rev-vdW-DF2 gives ordered SnS₀.₅Se₀.₅ (Pmc2₁, no. 26) a D_calc of 5.562 g/cm^3, a mean nearest-neighbour distance of 2.695 angstrom, a unit cell dimension a of 4.105 angstrom, a b-axis length of 4.420 angstrom, a c-axis lattice parameter of 11.46 angstrom and an average distance from the Sn site to its 3 nearest neighbors of 2.745 angstrom.
PW91 gives Hf₅Nb₃C₈ (P4mm, no. 99) (remark: doubtful: it includes the strain energy of another functional's geometry) an energy measured from that of the P4/mmm ordering with an unlike-pair fraction of 17% of -3.378 meV atom⁻¹.
PET-OMat-S (machine-learned potential) predicts that MnAu (Pm-3m) (+0.5% uniaxial strain along [001]) has a V/N of 16.6 Å³ per atom.
As measured, SiO2 (amorphous) has an electron mass of 0.5 m_e (film, tunnelling effective mass, thermally grown thin oxide, Fowler-Nordheim tunnelling). DFT (PBE) gives α-PbO2-type SiO₂ an electron effective mass m* of 0.39 m_0.
PET-MAD-S 1.6 (machine-learned potential) predicts that HfZr₂N₃ (I4/mmm, no. 139) has a Hill-averaged shear modulus GH of 133.9 GPa, a polycrystalline Young's modulus (Hill) of 332.2 GPa, an elastic stiffness c11 of 381.0 GPa, an elastic stiffness c12 of 184.1 GPa, an elastic stiffness c13 of 79.20 GPa and an elastic stiffness c33 of 476.0 GPa.
DFT-LDA gives Zr₄Hf₃N₇ (C2/m, no. 12) (ε_biax = +3% in the (001) plane) a density of electronic states g(E) within roughly 0.4 eV on either side of the Fermi level of 0.307 states/eV per atom.
PET-OMat-S (machine-learned potential) gives delta-AuSn (ε_biax = +1% in the (10-10) plane) a strain energy Es of 1.120 meV atom⁻¹ and a mean in-plane stress σ∥ (positive = tensile) of 0.791 GPa.
r2SCAN meta-GGA predicts that VAsF (Cmmm, no. 65) has a net magnetization of 0.06 μ_B/atom.
DFT (PBE) predicts that ordered CoCuIn₀.₅Ga₀.₅ (P-6m2, no. 187) has a ΔHf of 0.12 eV per atom.
In experiments on TiO2 (anatase, I41/amd), the smallest direct gap is 3.5 eV. WC gives baddeleyite-type TiO₂ (P2₁/c, no. 14) a computed direct band gap of 2.355 eV.
CHGNet 0.3.0 (machine-learned potential) predicts that MgSnPbBr₆ (P312, no. 149) has a V/N of 32.4 Å³ per atom.
DFT (PBEsol) predicts that ordered Hf₀.₅Zr₀.₂₅Ti₀.₂₅O₂ (P-42m, no. 111) (-0.75% strain applied along the [100] axis) (remark: doubtful) has a hole effective mass (harmonic mean over directions) of 2.295 m_0.
GFN1-xTB (tight binding) predicts that β-Si₃N₄ (at 10 gigapascals) has a hole effective mass (harmonic mean over directions) of 1.625 m_0.
rigid-ion Morse (force field) gives ordered Sn₀.₅Si₀.₅O₂ (P2, no. 3) (remark: without LO-TO splitting) an ω_max(Γ) of 1005 1/cm.
MACE-MPA-0 (machine-learned potential) gives Si₄CSn₃ (Pm, no. 6) (uniaxial [100] strain of +2.4%, laterally clamped) a strain energy Es of 3.991 meV atom⁻¹ and a stress along the uniaxial loading direction (positive for tension) of 2.334 GPa.
DFT-LDA gives NbCu (P-6m2) a V/N of 14.4 Å³ per atom.
DFT (PBE) gives ordered Mg₂Si₀.₅Ge₀.₅ (P4/mmm, no. 123) (+1.5% strain applied along the [100] axis) a lowest Γ-point phonon frequency excluding acoustic modes (imaginary reported as negative) of 129.7 1/cm.
PBEsol+D3(BJ) predicts that CuPt-ordered InAs₀.₅Sb₀.₅ (remark: doubtful) has a density of electronic states g(E) within roughly 0.2 eV on either side of the Fermi level of 0.027 states/eV per atom.
In experiments on BN (hexagonal (h-BN), P63/mmc), the smallest direct gap is 6.45 eV (film, doped, 300 K, photocurrent excitation spectroscopy). mBJ predicts that h-BN (P63/mmc) (+3% uniaxial strain along [1-100], other dimensions held) has a computed direct band gap of 5.188 eV.
EDIP (force field) gives 4H-SiC (ε_biax = +2% in the (11-20) plane) a strain energy Es of 12.45 meV atom⁻¹ and a mean in-plane stress σ∥ (positive = tensile) of 9.397 GPa.
SevenNet-l3i5 (machine-learned potential) gives CuAuGa₂Se₄ (I-4, no. 82) (remark: without LO-TO splitting) an ω_max(Γ) of 215 1/cm.
DFT-LDA predicts that a 2D sheet of GeSe (under an in-plane biaxial strain of +1%) has a computed bandgap energy of 0.93 eV.
GFN1-xTB (tight binding) predicts that ordered Hf₀.₂₅Ti₀.₇₅N (C2/m, no. 12) (ε_biax = -1% in the (100) plane) has a V/N of 9.2 Å³ per atom.
In experiments on Cd0.5Zn0.5Se (alloy, F-43m), the band gap is 2.1 eV (experimental value quoted from Adachi's 2009 compilation). DFT (PBEsol) predicts that ordered Cd₀.₅Zn₀.₅Se (R3m, no. 160) has a computed bandgap energy of 0.63 eV.